DFT results

Compound  Space group  Case  experimental value  Method  Remark  Result
VNCl₄  P1̄, no. 2  Va_N⁰, 36-atom simulation cell  -  r²SCAN+rVV10  -  net magnetic moment of the simulation cell (spin only) 1 μ_B; maximum local spin moment 0.970 μ_B
V₂SiN₂S₂  P6̄m2, no. 187  Va_S⁰, 28-atom simulation cell  -  r2SCAN  -  mean outward NN displacement Δr around the defect 0.078 Å; maximum host-atom displacement 0.376 Å
Mg₃PdAl₃Ge₂  P6̄2m, no. 189  (101̄0) facet, slab thickness = 17.5 Å  -  LDA  -  N(E) within ~0.2 eV of EF 0.302 states/eV per atom
Hg3Zn2Te5  C2  Cd substituting for Hg (site 2 of 2), 1 in 9  -  LDA  doubtful: it includes the strain energy of another functional's geometry  ΔE_sub -0.4 eV
AuBi₂As  R3m, no. 160  -  -  SCAN  -  N(E) within ~0.4 eV of EF 0.423 states/eV per atom
GaAlSe₂  -  Bi_Se (next to 3 Ga) in a sheet, doped with 5.56% bismuth  -  PBEsol  doubtful  vacuum work function 5.0 eV
TaTi₃Cu₃  P6mm, no. 183  -  -  r2SCAN  -  E_f 0.0 eV per atom
CuAsTe₃  Cmc2₁, no. 36  (100) facet, slab thickness = 8.5 Å  -  LDA  doubtful: it includes the strain energy of another functional's geometry  γ_surf 0.3 J/m²
RuGa2  Fddd  Co substituting for Ru, 1 in 16  undoped RuGa2 (Fddd): band gap = 0.36 eV (polycrystal, 95% dense, Arrhenius fit of resistivity above 500 K)  HSE06  -  calculated width of the largest electronic gap close to EF 0.207 eV; calculated energy gap between occupied and unoccupied states 0.207 eV; net magnetic moment of the simulation cell (spin only) 1 μ_B; maximum local spin moment 1.434 μ_B
V₂Ir₃Al  P4/mmm, no. 123  -  -  PBEsol  without LO-TO splitting  highest optical phonon frequency at Γ 365 cm⁻¹
Ta₂CrS₆  C2/m, no. 12  V_S⁰ (next to 2 Cr and 1 Ta), 36-atom supercell, elemental reference states  -  HSE06  doubtful: it includes the strain energy of another functional's geometry  formation energy 2.1 eV
TaSe₃  P2₁/m, no. 11  Au_Ta (site 1 of 2), 1 in every 12 substituted  -  r²SCAN+SOC  doubtful: it includes the strain energy of another functional's geometry  ΔE_sub 4.8 eV
La₈Ag₂Al  C2/m, no. 12  -  -  PET-OMAD-S (machine-learned potential)  -  E_f -0.3 eV per atom
Sr₃MnN₃  Cmcm, no. 63  Zn_Mn, 1 in every 4 substituted  -  r2SCAN  -  net magnetic moment of the simulation cell (spin only) 2.998 μ_B; maximum local spin moment 1.671 μ_B
LaPd2Al4Si  P4/nmm  Sn substituting for Si, 1 in 4  -  PBEsol  -  N(E) within ~0.4 eV of EF 0.364 states/eV per atom
Cd5Zn3S3Se5  P3m1  -  -  PBE0  -  calculated width of the largest electronic gap close to EF 2.182 eV; calculated energy gap between occupied and unoccupied states 2.182 eV
TiAg₂Al₉  P4/mmm, no. 123  Mg_Ag, 1 in every 8 substituted  -  r2SCAN  -  N(E) within ~0.4 eV of EF 0.387 states/eV per atom
HfCuAl₂  P4/mmm, no. 123  Zr_Hf, 1 in every 8 substituted  -  r2SCAN  -  ΔE_sub -0.2 eV
CsRbPdS₂  Imm2, no. 44  -  -  r2SCAN  -  lattice parameter a 3.687 Å; lattice constant b 7.491 Å; cell length c 10.16 Å
TiSn₄Se₁₀  C2/m, no. 12  two-dimensional crystal, 2L  -  LDA  doubtful: the gap is so narrow that the bands may be crossed or inverted  calculated minimum direct band gap 0.461 eV
Y₄AlCl₅  C2/m, no. 12  -  -  r²SCAN+D3(BJ)-ATM  -  N(E) within ~0.2 eV of EF 0.334 states/eV per atom
La₂Ni₃Zn₅  P4̄m2, no. 115  V_Ni⁰ (4-fold site), 30-atom simulation cell  -  PBEsol  -  N(E) within ~0.4 eV of EF 0.584 states/eV per atom
AgCrP₂S₆  P2/c, no. 13  two-dimensional crystal, 2L  -  HSE06  not the ground state  VBM depth below vacuum 6.7 eV
Mn₃Ge  P6₃/mmc, no. 194  (101̄1) facet, slab thickness = 12.0 Å  -  HSE06  -  magnetic moment per atom 2.6 μB per atom